First-principles data

crystal, space group, case, method, remark, result, measured
Ni (nickel), I4/mmm, -, optB88-vdW, -, volume 10.9 Å³ per atom, "Ni (Fm-3m): volume = 10.94 Å³/atom (293 K, diffraction)"
zirconium aluminum oxide (Zr2AlO5), Cmcm, -, MACE-MPA-0 (machine-learned potential), -, compression modulus 145 GPa, -
Fe4Co4PtNi, Amm2, at 10 GPa, DFT (r2SCAN), -, net spin moment 1.90 Bohr magnetons per atom, -
intermetallic FeCoPt, P6_3/mmc, at 1.5 GPa, PBEsol+DMFT, -, largest paramagnetic-state d-shell local moment at long times 2.506 μB; largest unscreened (instantaneous) d-shell local moment 2.750 μB, -
niobium cobalt antimonide (Nb2CoSb), P2_1/m, -, PET-OMat-S (machine-learned potential), without LO-TO splitting, top zone-centre optical mode 249 cm-1, -
magnesium cadmium sulfide (MgCdS2), P3m1, -, hybrid DFT (HSE06), -, calculated energy band gap 3.04 eV, -
B4N5Sc, Imm2, -, hybrid DFT (HSE06), -, calculated energy band gap 1.17 eV, -
intermetallic FeCo7, Fm-3m, "(001) biaxial strain, ε = +2%", DFT (PBEsol), -, electronic DOS in a window of about ±0.2 eV centered on the Fermi energy 1.085 states/eV per atom; spin polarisation of the electronic states near the Fermi level -69.55 %; largest on-site spin moment 2.501 μB; magneto-crystalline anisotropy energy per atom (positive values indicate an easy axis) 0.008 meV per atom; uniaxial magnetocrystalline anisotropy constant K_u (positive for easy axis) 0.127 MJ/m³; local orbital moment on the most magnetic species 0.053 μB, -
Mo4SeTe7, P3m1, "(0001) biaxial strain, ε = -3.6%", rev-vdW-DF2, doubtful: two programs disagree under rev-vdW-DF2, hole effective mass (harmonic mean over directions) 0.808 m_e, -
Cs2H2SSe, P-1, -, DFT (PBEsol), -, strong optical absorption onset E_onset at 10 μm⁻¹ 3.663 eV; optical reflectance for 589 nm light 10.65 %; optical constant n at 589 nm 1.969; imaginary refractive index (589 nm) 0.000; optical constant n at 193 nm 2.173; imaginary refractive index (193 nm) 0.735, -
AuCl6Cs2H, I4/mmm, -, PET-OMat-S (machine-learned potential), -, lowest Γ-point phonon frequency excluding acoustic modes (imaginary reported as negative) 24.51 cm-1, -
AgCuSeO4, I-4, on the lattice of AgCuSO4, mBEEF, -, electronic DOS in a window of about ±0.2 eV centered on the Fermi energy 0.229 states/eV per atom, -
intermetallic CoCd, P6/mmm, parallel spin alignment, DFT (r2SCAN), -, volume 17.5 Å³ per atom, -
scandium gold gallium germanide (Sc3AuGa3Ge2), P-62m, -, vdW-DF-cx, -, electronic DOS in a window of about ±0.2 eV centered on the Fermi energy 0.536 states/eV per atom, -
A-gadolinium(III) oxide, -, "(10-10) biaxial strain, ε = +1.5%", DFT (r2SCAN), -, volume 14.4 Å³ per atom, unstrained Gd2O3 (Ia-3): volume = 15.70 Å³/atom (diffraction)
YNi2Ga2, Fddd, -, DFT (PBEsol), -, electronic DOS in a window of about ±0.2 eV centered on the Fermi energy 0.706 states/eV per atom, -